| crystal | symmetry | system | theory | remark | result | experiment |
|---|---|---|---|---|---|---|
| monoclinic LiAg2Ga3O6 | C2/m | - | MACE-MPA-0 (machine-learned potential) | - | volume 12.2 Å³ per atom | - |
| tetragonal Hf4IrAu | P4/mmm | ε_[001] = +1%, uniaxial | r2SCAN meta-GGA | without LO-TO splitting | highest zone-center phonon 177 cm⁻¹ | - |
| Au2AgAl | Immm | - | DFT-LDA | doubtful: it includes the strain energy of another functional's geometry | formation energy -0.25 eV per atom | - |
| cubic ScNi4Cd | F-43m | using the ScNi4Zn cell parameters | DFT (PBEsol) | - | electron-phonon coupling constant λ 0.138; electrons' mean free path at 300 K 10.97 nm | - |
| rhombohedral BiAlSb2S6 | R3m | - | rVV10 | - | hole mass (harmonic mean over directions) 0.683 m_e | - |
| PtIrCu2 | Fm-3m | - | HSE06 hybrid DFT | doubtful: it includes the strain energy of another functional's geometry | formation energy 0.18 eV per atom | - |
| cubic Ba2LaFeO6 | Fm-3m | - | MACE-MPA-0 (machine-learned potential) | not the ground state; without LO-TO splitting | highest zone-center phonon 556 cm⁻¹ | - |
| hexagonal Mo2GaC | P-6m2 | - | SCAN+rVV10 | - | volume 12.9 Å³ per atom | - |
| Cu2SiS2Te | Imm2 | at 4 GPa | DFT-LDA | - | calculated smallest direct gap 1.002 eV | - |
| 3C-silver | - | - | WC | - | volume 16.9 Å³ per atom | volume = 17.06 Å³/atom (diffraction) |
| WAl5 | R32 | - | PBEsol+SOC | - | density of states within about 0.2 eV of the Fermi level 0.266 states/eV per atom | - |
| tetragonal tantalum arsenide (TaAs) | I4_1md | - | PET-OMAD-S (machine-learned potential) | - | volume 17.1 Å³ per atom | - |
| tetragonal SiGe9 | I-4m2 | ε_[110] = +0.8%, uniaxial | DFT (PBEsol) | - | volume 22.6 Å³ per atom | - |
| trigonal Ba2CdF6 | P-3m1 | - | WC | - | electron effective mass 0.52 electron masses | - |
| orthorhombic Sc3AlSi2 | Immm | applied [100]–[010] shear of +3.38% | HSE06 hybrid DFT | - | calculated band gap 0.00 eV | - |
| LaN2 | C2/c | - | SevenNet-0 (machine-learned potential) | - | shear modulus (Hill average) 30.34 GPa; Young's modulus (Hill average) 83.32 GPa; Poisson's ratio (Hill average) 0.373; longitudinal speed of sound in a polycrystal 4.880 km/s; transverse speed of sound in a polycrystal 2.195 km/s; elastic Debye temperature 301.1 K | - |
| tetragonal Ba2Lu2O5 | P4/mmm | biaxial ε_∥ = -3%, (001) plane | r2SCAN meta-GGA | - | volume 16.7 Å³ per atom | - |
| monoclinic In2BaCl2Br2 | C2/m | - | r2SCAN+rVV10 | - | lowest optical phonon at the zone centre (negative if imaginary) 19.99 cm⁻¹ | - |
| rhombohedral Ba2SeTe | R-3m | - | r2SCAN0 | - | volume 39.9 Å³ per atom | - |
| monoclinic Cu2AgSbTe4 | C2/m | - | MS0 | doubtful: the cell and its end members may not have kept one structure | energy of mixing from Ag3SbTe4 and Cu3SbTe4 in the C2/m structure 11.50 meV/atom | - |
| orthorhombic Ta5V | Cmmm | - | SevenNet-l3i5 (machine-learned potential) | - | volume 17.6 Å³ per atom | - |
| layered hexagonal MgMoN2 | - | ε_[11-20] = +1.6%, uniaxial | HSE06 hybrid DFT | - | calculated band gap 1.16 eV | - |
| monoclinic In2Ga2TeSeS2 | Cm | - | r2SCAN+D3(BJ) | - | formation energy -0.64 eV per atom | - |
| tetragonal K2NaLiSe2 | P-4m2 | - | DSH | - | calculated band gap 4.38 eV | - |